MACE-MPA-0 (machine-learned potential) predicts that GeFe2O4 in Fd-3m (+1.2% biaxial strain in the (110) plane) has an average volume per atom of 11.4 A^3/atom. Experiment gives unstrained GeFe2O4 (Fd-3m) a volume of 10.63 Å³/atom (diffraction).